Computed values

| Compound | Space group | Case | lab value | Functional | Remark | Cell volume per atom [A^3/atom] |
|---|---|---|---|---|---|---|
| Mg2Sc2Co | I4/mmm | at 2 GPa | - | GGA-PBEsol | - | 18.9 |
| TeSO4 | C2/c | at 4 GPa | - | rev-vdW-DF2 | - | 15.2 |
| LiAg4 | Immm | - | - | optPBE-vdW | - | 17.5 |
| RaN2 | C2/c | +0.75% (010) biaxial strain | - | GGA-PBEsol | - | 19.5 |
| Ba4Nb2O9 | P6_3/m | - | - | GGA-PBEsol | - | 17.5 |
| BaZnGa2Ge | F222 | I-4m2 ordered phase | - | r²SCAN | - | 22.2 |
| Nb4Li3 | P6/mmm | - | - | SOGGA | - | 15.8 |
| CrS | P6_3/mmc | +2.4% (0001) biaxial strain | unstrained CrS (P63/mmc): volume = 14.81 Å³/atom (diffraction) | MACE-MPA-0 (machine-learned potential) | - | 15.2 |
| C6H6N4O2 | P-1 | at 4 GPa | C6H6N4O2 (P-1) at ambient pressure: volume = 9.31 Å³/atom (153 K, diffraction) | r2SCAN+D3(BJ)-ATM | - | 7.9 |
| In2Ga2BAs5 | Imm2 | Imm2 order with 60% unlike pairs | - | r²SCAN | - | 22.9 |
| LiCa5Hg5Sn | Imm2 | - | - | HSE | - | 26.2 |
| Sc2CoCGe | C2/m | - | - | SevenNet-l3i5 (machine-learned potential) | doubtful: it relaxed to a cell whose proportions differ from the given one's by over 8% | 14.3 |
| CuIn4AlTe8 | P-42m | - | - | r²SCAN | - | 34.2 |
| NaScSn2O6 | P4/mmm | - | - | r²SCAN | - | 12.6 |
| K2Ge2Se5 | P21/c | - | volume = 31.09 Å³/atom (100 K, diffraction) | HSE | - | 33.7 |
| C4H16B5NO11 | P1 | -0.75% (001) biaxial strain | unstrained C4H16B5NO11 (P1): volume = 9.50 Å³/atom (120 K, diffraction) | rVV10 | doubtful: the cell isn't fully relaxed | 9.2 |